Relaxed structures from a DFT study of BP (F-43m) with Sn on 3.12% of the B sites (1.3×10²¹ cm⁻³); periodic array of neutral dopants, at the undoped r2SCAN lattice

They can include metastable forms, forms that only their symmetry keeps from distorting, and reference structures, such as a clean host or a free molecule. Many lattices were held, and may come from another functional.

A doped cell (31 B, 32 P and 1 Sn atoms), relaxed in r2SCAN on the undoped crystal's lattice:
64
Lattice="9.0723 0 0 0 9.0723 0 0 0 9.0723" pbc="T T T"
B 6.751 2.321 0
B 2.324 6.748 0
P 5.664 1.132 1.132
P 3.433 3.43 1.131
P 7.94 3.407 1.132
P 5.642 5.639 1.131
P 1.135 5.661 1.133
P 3.411 7.936 1.132
P 1.342 1.338 1.339
P 7.734 7.73 1.338
B 6.751 -0.001 2.321
B 0 2.321 2.321
B 4.541 2.269 2.27
B 2.272 4.537 2.27
B 6.803 4.531 2.27
B 0.003 6.747 2.322
B 4.534 6.8 2.27
B 2.324 9.069 2.322
P 3.433 1.13 3.43
P 7.94 1.131 3.408
P 1.134 3.43 3.43
P 5.671 3.4 3.401
P 7.941 5.639 3.43
P 3.404 5.668 3.401
P 1.135 7.936 3.408
P 5.642 7.938 3.43
B 2.272 2.269 4.538
B 6.803 2.269 4.532
B 0.001 4.534 4.535
B 4.537 4.534 4.535
B 2.272 6.799 4.532
B 6.802 6.8 4.538
B 0.001 9.07 4.535
B 4.537 9.071 4.535
P 5.642 1.131 5.64
P 7.942 3.429 5.64
P 1.133 5.639 5.64
P 3.433 7.938 5.64
P 1.135 1.132 5.662
P 3.404 3.4 5.669
P 5.671 5.668 5.669
P 7.94 7.936 5.662
B 2.325 0 6.748
B 0.003 2.321 6.749
B 9.071 6.747 6.748
B 6.75 9.069 6.748
B 4.534 2.269 6.8
B 2.272 4.531 6.8
B 6.802 4.537 6.8
B 4.54 6.799 6.8
P 7.734 1.338 7.731
P 1.342 7.731 7.731
P 3.411 1.132 7.937
P 1.135 3.408 7.937
P 5.642 3.429 7.939
P 3.433 5.639 7.939
P 7.94 5.661 7.937
P 5.664 7.936 7.937
B 2.324 2.321 9.07
B 0.001 4.534 9.071
B 4.537 4.534 9.071
B 6.751 6.747 9.069
Sn 0.001 9.07 9.071
B 4.537 9.07 9.071
